| compound | space group | system | functional | remark | result | experiment |
|---|---|---|---|---|---|---|
| ZnZr2 | I4/mmm | - | DFT (PBEsol) | - | N(E) within ~0.2 eV of E_F 1.127 states/eV per atom; ⟨v_F⟩ 3.014 10⁵ m/s | - |
| CsGeCl3 | R3m | - | DFT (PBEsol) | - | electron band mass 0.49 m_0 | - |
| CoNiCu2 | P3m1, no. 156 | -3% (0001) biaxial strain | EAM (force field) | - | V/N 11 Å3/atom | - |
| MgAl3B8 | Fmmm | - | DFT (PBEsol) | - | N(E) within ~0.4 eV of E_F 0.108 states/eV per atom; total energy with respect to the Pmmm-ordered phase 4.198 meV atom⁻¹ | - |
| B1 TiC | - | - | r2SCAN meta-GGA | - | N(E) within ~0.2 eV of E_F 0.129 states/eV per atom; Hill shear modulus 193.6 GPa; VRH-averaged elastic modulus E 466.6 GPa; second-order elastic constant C11 532.8 GPa; second-order elastic constant C12 129.0 GPa; second-order elastic constant C44 188.3 GPa | shear modulus 182 GPa (cubic, polycrystal, 293 K), Young's modulus 451 GPa (fcc), C11 500 GPa (NaCl structure), C12 113 GPa (NaCl structure), C44 178 GPa (single crystal, 298 K) |
| Ge3Si2C3 | P3m1, no. 156 | - | PET-OMat-S (machine-learned potential) | - | V/N 14 Å3/atom | - |
| CoNi3Si8 | Pm-3m | +0.5% biaxial strain in the (001) plane | DFT (PBE) | - | V/N 13 Å3/atom | - |
| TaCrN2 | P-6, no. 174 | - | PBE+rVV10L | doubtful: it includes the strain energy of another functional's geometry | ΔE_f -0.7 eV/atom | - |
| Ru11Rh | Amm2, no. 38 | - | r2SCAN+D3(BJ) | - | N(E) within ~0.4 eV of E_F 0.792 states/eV per atom | - |
| TaNbC2 | P3m1, no. 156 | - | DFT (PBE) | - | N(E) within ~0.4 eV of E_F 0.335 states/eV per atom; total energy with respect to the P-3m1 structure -2.13 meV atom⁻¹ | - |
| wurtzite ZnSe | P63mc | +2% biaxial strain in the (0001) plane, other dimensions held | PET-MAD-S 1.6 (machine-learned potential) | - | elastic strain energy 7.840 meV atom⁻¹; direction-averaged in-plane stress σ_ip (positive for tension) 2.644 GPa | - |
| Na6PBi | P-6m2, no. 187 | - | DFT (PBEsol) | - | crystal density 2.932 g cm⁻³; mean nearest-neighbor separation 2.945 Å; length of lattice vector a 5.182 Å; unit cell dimension c 9.203 Å; P-site bond length averaged over the 11 nearest neighbours 3.162 Å | - |
| BaSrTi2O6 | Amm2, no. 38 | under uniaxial strain of +1.5% in the [001] direction, other dimensions fixed | PET-MAD-S 1.6 (machine-learned potential) | - | elastic strain energy 1.247 meV atom⁻¹; σ (uniaxial, tension positive) 1.947 GPa | - |
| CuZn3Sn2 | Pmm2, no. 25 | (100) plane strained biaxially by +1.5%, remaining dimensions unchanged | SevenNet-0 (machine-learned potential) | doubtful: it relaxed to a cell whose proportions differ from the given one's by over 8% | elastic strain energy 2.907 meV atom⁻¹; direction-averaged in-plane stress σ_ip (positive for tension) 1.493 GPa | - |
| WVO4 | I-4m2 | - | DFT (PBEsol) | - | V/N 10 Å3/atom | - |
| Sr2HfPbO6 | Fm-3m, no. 225 | - | SevenNet-l3i5 (machine-learned potential) | - | min. optical phonon freq. at Γ (imag. as negative) -173.6 cm⁻¹ | - |
| fcc LaH3 | - | uniaxially strained by +1% along [110] | revPBE | - | elastic strain energy 0.221 meV atom⁻¹; σ (uniaxial, tension positive) 0.704 GPa | - |
| cotunnite-type CaH2 | - | - | DFT (PBEsol) | without LO-TO splitting | ω_max(Γ) 1141 cm⁻¹ | - |
| Al3AsSb2 | I-4m2 | - | PET-OMAD-S (machine-learned potential) | - | Hill shear modulus 29.95 GPa; VRH-averaged elastic modulus E 75.91 GPa; second-order elastic constant C11 99.91 GPa; second-order elastic constant C12 22.75 GPa; second-order elastic constant C13 40.89 GPa; second-order elastic constant C33 80.44 GPa | - |
| In4Ga2Se5S | - | sheet, biaxially strained in plane by +1.5% | DFT (PBEsol) | doubtful | reciprocal of the direction-averaged inverse hole effective mass 2.878 m_0 | - |
| Hf2Ti2S4TeSe3 | - | sheet, uniaxial Δa/a_0 = +1.5% at fixed transverse dimensions, with a the shortest lattice vector | r2SCAN meta-GGA | - | calculated min. direct gap 0.322 eV | - |
| Hf3ZrS8 | C2/m | -0.8% uniaxial strain along [001] | PBE+D3(BJ) | - | elastic strain energy 0.654 meV atom⁻¹; σ (uniaxial, tension positive) -1.095 GPa | - |
| SnSiO4 | Cc, no. 9 | shear strain of +3.6% between the [010] and [001] directions | MACE-MPA-0 (machine-learned potential) | - | elastic strain energy 1.341 meV atom⁻¹; stress in shear 0.641 GPa | - |
| hexagonal-diamond Ge | P63/mmc, no. 194 | under 1.5 GPa pressure | Tersoff (force field) | without LO-TO splitting | ω_max(Γ) 338 cm⁻¹ | Ge (4-layer polytype, P63/mmc) at ambient pressure: highest zone-centre phonon 299 cm⁻¹ (powder, Raman) |
| rhombohedral CsGeBr3 | R3m, no. 160 | - | DFT (PBE) | - | calculated min. direct gap 1.488 eV | - |
| ZrGeO4 | I-4m2, no. 119 | - | r2SCAN meta-GGA | - | reciprocal of the direction-averaged inverse hole effective mass 4.717 m_0; Hill shear modulus 58.74 GPa; VRH-averaged elastic modulus E 159.7 GPa; second-order elastic constant C11 317.3 GPa; second-order elastic constant C12 109.4 GPa | - |
| Au2ZnSiS4 | I-42m | - | r2SCAN meta-GGA | - | ΔE_f -0.4 eV/atom | - |
| Ag5CuSn2 | Pmm2, no. 25 | shear strain of +2.25% between the [010] and [100] directions | MACE-MPA-0 (machine-learned potential) | - | elastic strain energy 0.502 meV atom⁻¹; stress in shear 0.383 GPa | - |
| In3Ga4As7 | R3m, no. 160 | - | PET-MAD-S 1.6 (machine-learned potential) | without LO-TO splitting | ω_max(Γ) 267 cm⁻¹ | - |
| InAlAsBi | Pmm2, no. 25 | - | PBE+D3 | - | calculated bandgap energy 0.0 eV | - |
| La2NiSnO6 | P21/c, no. 14 | AFM, alternating (001) planes | r2SCAN+rVV10 | - | net magnetic moment μ 0.0 μB per atom | - |
| Li5Cl4Br | I4/mmm, no. 139 | - | r2SCAN meta-GGA | - | reciprocal of the direction-averaged inverse hole effective mass 1.029 m_0 | - |